Computed values

PET-OMat-S (machine-learned potential) gives FeCo3Ni2 (Amm2) a volume of 10.7 Å³ per atom. HSE06 gives BaSeSr₃Te₃ (Amm2) (+2% biaxial strain in the (010) plane) a volume of 38.6 Å³ per atom. HSE06 gives HfRh4Cu2Si (P4/mmm) a volume of 13.6 Å³ per atom. r2SCAN gives AsCdHZn (R3̄m) a volume of 16.6 Å³ per atom. PBEsol predicts that CoPd₂Sn₄ (C2/m) (+1.5% biaxial strain in the (001) plane) has a volume of 19.6 Å³ per atom. PBEsol gives InGa2Al2P5 (I-4m2) a volume of 21.2 Å³ per atom. TM gives BaAuPdGe2 (I-4m2) (remark: doubtful: the cell isn't fully relaxed) a volume of 21.3 Å³ per atom. SG4 predicts that CdHg₃Te₇Zn₃ (R3m) has a volume of 31.6 Å³ per atom. r2SCAN predicts that Mo2As2P (Imm2) (Imm2 order with 30% unlike pairs) has a volume of 17.1 Å³ per atom. HSE06 gives CoNiTiZn (F4̄3m) a volume of 12.1 Å³ per atom. MACE-MPA-0 (machine-learned potential) gives m-O₂Zr a volume of 12.3 Å³ per atom. Experimentally, O2Zr (P21/c) has a volume of 11.70 Å³/atom (diffraction). Stillinger-Weber (force field) gives CdHg₄Se₂Te₃ (R3m) a volume of 31.3 Å³ per atom.